Q: What does r2SCAN meta-GGA give for TiTcAs2 (Pmc21)?
A: The phonon-limited resistivity at 300 K is 111 μΩ cm.

Task: estimate the DFT (PBEsol) result for KCu8Se2 (Cmmm, No. 65).
Answer: phonon-limited resistivity at 300 K 25 μΩ cm

Q: What does r2SCAN meta-GGA give for YNi2Zn3 (P6/mmm, No. 191)?
A: The phonon-limited resistivity at 300 K is 13 μΩ cm.

Q: What does r2SCAN meta-GGA give for SrMg2Si2 (I4/mmm, No. 139)?
A: The phonon-limited resistivity at 300 K is 44 μΩ cm.

Task: estimate the r2SCAN meta-GGA result for RuOsSi2 (Fm-3m, No. 225).
Answer: phonon-limited resistivity at 300 K 4 μΩ cm

Task: estimate the DFT (PBEsol) result for CaPdCd (P-62m).
Answer: phonon-limited resistivity at 300 K 10 μΩ cm

Q: What does r2SCAN meta-GGA give for Mg2TiB6 (P6/mmm, No. 191)?
A: The phonon-limited resistivity at 300 K is 10 μΩ cm.

Task: estimate the DFT (PBEsol) result for RhAuBi4 (P4/mmm, No. 123).
Answer: phonon-limited resistivity at 300 K 12 μΩ cm

Task: estimate the r2SCAN meta-GGA result for L10 PtZn (P4/mmm).
Answer: phonon-limited resistivity at 300 K 3 μΩ cm

Task: estimate the DFT (PBEsol) result for ZrSnTe (P4/nmm, No. 129).
Answer: phonon-limited resistivity at 300 K 30 μΩ cm

In the lab, WP (orthorhombic MnP-type (B31), Pnma) shows a resistivity of 40 μΩ cm (single crystal, 295 K, four-probe resistivity).
Q: What does r2SCAN meta-GGA give for WP (P-6m2, No. 187)?
A: The phonon-limited resistivity at 300 K is 10 μΩ cm.

Q: What does DFT (PBEsol) give for full-Heusler Ni2TiIn?
A: The phonon-limited resistivity at 300 K is 63 μΩ cm.

Task: estimate the DFT (PBEsol) result for YPd5P (P4/mmm, No. 123).
Answer: phonon-limited resistivity at 300 K 24 μΩ cm

Q: What does DFT (PBEsol) give for Cu4Se3S (P-43m, No. 215)?
A: The phonon-limited resistivity at 300 K is 27 μΩ cm.

Task: estimate the r2SCAN meta-GGA result for antiperovskite La3InN.
Answer: phonon-limited resistivity at 300 K 40 μΩ cm

Q: What does r2SCAN meta-GGA give for HfSiSe (P4/nmm, No. 129)?
A: The phonon-limited resistivity at 300 K is 15 μΩ cm.

Q: What does r2SCAN meta-GGA give for YNi (Cmcm)?
A: The phonon-limited resistivity at 300 K is 25 μΩ cm.

Q: What does r2SCAN meta-GGA give for C15 LaRh2 (Fd-3m)?
A: The phonon-limited resistivity at 300 K is 28 μΩ cm.

Q: What does r2SCAN meta-GGA give for SrPtAl4Si2 (P4/mmm, No. 123)?
A: The phonon-limited resistivity at 300 K is 29 μΩ cm.

Q: What does r2SCAN meta-GGA give for LiLaAu2P2 (P-3m1, No. 164)?
A: The phonon-limited resistivity at 300 K is 58 μΩ cm.

When NaAlSi (P4/nmm) is measured, the resistivity is 900 μΩ cm (anti-PbFCl type, tetragonal, single crystal, in the basal plane, 300 K, four-terminal resistivity).
Task: estimate the r2SCAN meta-GGA result for NaAlSi (P4/nmm, No. 129).
Answer: phonon-limited resistivity at 300 K 139 μΩ cm

Q: What does r2SCAN meta-GGA give for Hf2GeSiTe2 (P-4m2, No. 115)?
A: The phonon-limited resistivity at 300 K is 17 μΩ cm.

Task: estimate the r2SCAN meta-GGA result for Zr2GaN (P6_3/mmc, No. 194).
Answer: phonon-limited resistivity at 300 K 29 μΩ cm

Q: What does r2SCAN meta-GGA give for Rh2IrZnAl2 (P4/mmm, No. 123)?
A: The phonon-limited resistivity at 300 K is 3 μΩ cm.